Simulation summary

formula & symmetry & case & functional & remark & result & experimental value \\
\hline
Al & - & neutral nitrogen interstitial, 27-atom cell, chemical potentials of the pure elements & DFT-PBE & doubtful & E$_f$ -0.70 eV & - \\
molybdenum tungsten oxide (MoW$_2$O$_9$) & P$\bar{3}$m1 & - & DFT-PBEsol & doubtful: the cell and its end members may not have kept one structure & alloy formation enthalpy from the Pm$\bar{3}$m parent compounds WO$_3$ and MoO$_3$ 1.485 meV/atom & - \\
GeBi$_2$Te$_4$ & - & neutral germanium-on-tellurium antisite (next to 6 Bi) in a sheet, biaxial strain ε$_∥$ = +3%, cell size 28 atoms, pure-element references & MACE-MPA-0 (machine-learned potential) & - & E$_f$ 1.63 eV & - \\
PbFI & P4/nmm & 2D form, N = 2 layers & rev-vdW-DF2 & - & ionization potential 6.55 eV & - \\
sodium tantalum oxide (NaTaO$_3$) & R$\bar{3}$ & - & rSCAN & doubtful & orientationally averaged effective hole mass (harmonic average) 2.330 m₀ & - \\
YCI & C2/m & 2D form, 1 ML & DFT (LDA) & - & density of states N(E) averaged over approximately E$_F$ ± 0.2 eV 0.257 states/eV per atom & - \\
wurtzite GaN & P63mc & (10-10) surface, 8.3 Å film & DFT-PBEsol & - & electron affinity 4.08 eV & electron affinity = 4.06 eV ((10-10) face, scanning tunnelling spectroscopy in vacuum) \\
ScInO3 & R32 & - & DFT-PBE & doubtful & orientationally averaged effective hole mass (harmonic average) 1.529 m₀ & - \\
HfSiO$_4$ & F$\bar{4}$3m & (110)-oriented surface, 11.7-Å-thick slab & DFT-PBE & - & electron affinity 4.58 eV & - \\
titanium vanadium oxide (TiVO$_4$) & Cmmm & neutral oxygen vacancy defect (next to 1 Ti and 2 V), 24-atom host supercell & RPBE & - & density of states N(E) averaged over approximately E$_F$ ± 0.4 eV 0.390 states/eV per atom; spin polarization P close to the Fermi level 89.32 %; net spin magnetic moment per cell 6 μB; largest local spin magnetic moment μ$_{spin}$ 1.350 μB & - \\
Co$_4$GeSi$_3$ & R3 & arsenic substituting for germanium, 1/4 substitution & DFT-PBE & - & length of lattice vector a 6.330 Å; unit-cell edge length c 7.796 Å; mean dopant-site bond length (CN = 13) 2.590 Å; volume change per atom 0.138 % & - \\
hafnium tantalum silicide (HfTaSi) & Pnma & neutral silicon vacancy defect, 24-atom cell, chemical potentials of the pure elements & DFT-PBEsol & - & E$_f$ 4.27 eV & - \\
tungsten molybdenum sulfide (WMoS$_4$) & - & 2D form & DFT-HSE06 & - & ionization potential 6.38 eV & - \\
TaNb$_3$P$_2$N$_2$ & Pm & - & PET-OMat-S (machine-learned potential) & - & bulk elastic modulus 210 GPa & - \\
bcc Ta & - & - & DFT-PBEsol & - & average volume per atom 17.7 Å³/atom & volume = 18.06 Å³/atom (diffraction) \\
ZrNbC2 & R-3m & Mn substituting for Nb, 1 in 7 & DFT-PBEsol & - & substitution energy E$_{sub}$ 2.87 eV & - \\
stishovite (SiO$_2$) & - & neutral oxygen vacancy defect, 24-atom simulation cell, -3.6% equibiaxial strain parallel to (001) & DFT-r2SCAN & - & calculated widest gap in the density of states around E$_F$ 4.061 eV; calculated HOMO-LUMO gap 4.061 eV & undoped SiO2 (P42/mnm): optical gap = 8.75 eV (single crystal, 290 K, optical absorption threshold) \\
rutile SnO2 & P42/mnm & (100) surface, 12.1 Å film & PBE+D3(BJ) & - & specific surface energy 1.41 J m⁻² & - \\
Fe3Ge & Pm-3m & (111) surface, 10.5 Å film & DFT (LDA) & doubtful: it includes the strain energy of another functional's geometry & specific surface energy 2.08 J m⁻² & - \\
Nb-Co-Cu-Sn compound Nb$_2$CoCuSn$_2$ & P3m1 & (11$\bar{2}$0)-oriented surface, 8.7-Å-thick slab & PET-OMat-S (machine-learned potential) & - & specific surface energy 1.35 J m⁻² & - \\
rubidium yttrium sulfide (RbYS$_2$) & R$\bar{3}$m & (11$\bar{2}$0)-oriented surface, 8.2-Å-thick slab & DFT-PBEsol & - & ionization potential 4.53 eV & - \\
Pt$_3$Se$_4$Te$_2$ & P3m1 & 2D form, 1 ML & DFT-r2SCAN & - & density of states N(E) averaged over approximately E$_F$ ± 0.2 eV 0.227 states/eV per atom & - \\
iron chloride (FeCl$_2$) & R$\bar{3}$m & 2D form, N = 2 layers & rev-vdW-DF2 & - & cleavage energy 0.24 J m⁻² & - \\
CrPAs & C2/m & neutral phosphorus-on-arsenic antisite, 36-atom host supercell & DFT-r2SCAN & - & density of states N(E) averaged over approximately E$_F$ ± 0.4 eV 0.294 states/eV per atom & - \\